First-principles data

Q: What does HSE06@PBE give for a (110)-oriented surface of zinc-blende gallium antimonide [F-43m, cubic] (4.3 Å thick)?
A: The ionization energy is 5.11 eV.
In experiments on it, the ionisation energy is 4.91 eV ((110) face).

Q: What does DFT (PBE) give for the (11-20) surface of ScInN2 [P3m1] (3.5 Å film)?
A: The ionization energy is 4.49 eV.